BiSbTe4 (C2/m) was studied in PBEsol, where its average DOS within approximately ±0.4 eV of the Fermi level equals 0.522 states/eV per atom.
PbBr2 (P42/mnm) was studied in SCAN, where its atomic volume equals 37.8 Å^3/atom. In experiments on PbBr2 (Pnma), the volume is 30.32 Å³/atom (diffraction).